At the GFN1-xTB (tight binding) level, diamond-cubic Ge (Fd-3m) shows a mean atomic volume of 24.4 A^3/atom. When it is measured, the volume is 22.64 Å³/atom (298 K, diffraction).
At the GGA-PBEsol level, the (11-20) surface plane of trigonal Ca2NCl (P-3m1) (5.4 Å thick) shows an EA of 1.37 eV.
At the GGA-PBE level, the (001) surface plane of monoclinic MnFe6 (C2/m) (11.3 Å thick) (remark: doubtful) shows a mean nearest-neighbour distance of 2.440 Å, a vertical distance between the film's topmost and bottommost nuclei of 10.52 Å and a min. internuclear distance of 2.393 Å.
According to DFT-LDA, the (0001) surface plane of beta-Si3N4 (4.4 Å thick) has a theoretical band gap Eg of 1.18 eV. Experimentally, bulk Si3N4 (amorphous) has a band gap of 5.0 eV (298 K).
According to LAK, the (100) surface plane of tetragonal Li3Cl2I (I4/mmm) (11.6 Å thick) (remark: doubtful: it includes the strain energy of another functional's geometry) has a surface formation energy of 0.16 J/m2.
According to r2SCAN+D4, β-LiAl (remark: doubtful) has an electronic DOS in a window of about ±0.4 eV centered on the Fermi energy of 0.137 states/eV per atom.
At the PBE+D3(BJ) level, a 2D sheet of monoclinic ZrVS2Se2 (Pm) (thickness of 2 layers) shows an electronic DOS in a window of about ±0.2 eV centered on the Fermi energy of 0.483 states/eV per atom, a spin polarisation near the Fermi level of 78.28 % and a maximum local spin moment of 1.125 Bohr magnetons.
According to rev-vdW-DF2, tetragonal ZnGeSb2 (P-4m2) has an a of 4.276 Å, a lattice parameter c of 5.456 Å, a ρ of 6.351 g/cm^3, a mean nearest-neighbour distance of 2.820 Å and an average interlayer spacing of 5.456 Å.